Computed values

compound  symmetry  theory  V/N [Å³/atom]  observed
In3AsTe3  Pmm2  DFT-r2SCAN  35  -
ScRu2Ge2  P4/nmm  DFT-r2SCAN  17  -
CsHfZr3As2Te4  Pm  DFT-r2SCAN  31  -
monoclinic Ga2O3  -  r²SCAN+rVV10  10  volume 10.44 Å³/atom (273 K, diffraction)
VW2Se2S2  P-1  r²SCAN+rVV10  18  -
BaZnSb2  I4/mmm  r²SCAN+rVV10  30  -
half-Heusler ZrCoSb  -  DFT-r2SCAN  19  -
Sc3Zr4Tc16Zn  P3m1  DFT-PBEsol  16  -
SnBNSe  P21  r²SCAN+rVV10  20  -
Sr2Cu7O9  P2/m  DFT-HSE06  14  -
Bi4Te  P-3m1  DFT-PBEsol  34  -
BiB3O6  C2221  DFT-HSE06  12  BiB3O6 (C2): volume 11.13 Å³/atom (diffraction)
Pd2Pt8As3Se5  P1  DFT-r2SCAN  19  -
Si2B3O7N  R32  DFT-r2SCAN  11  -
Sr3SnTe4  R-3m  r²SCAN+rVV10  36  -
Mg8Cu2AgIn3  P4/mmm  DFT-r2SCAN  20  -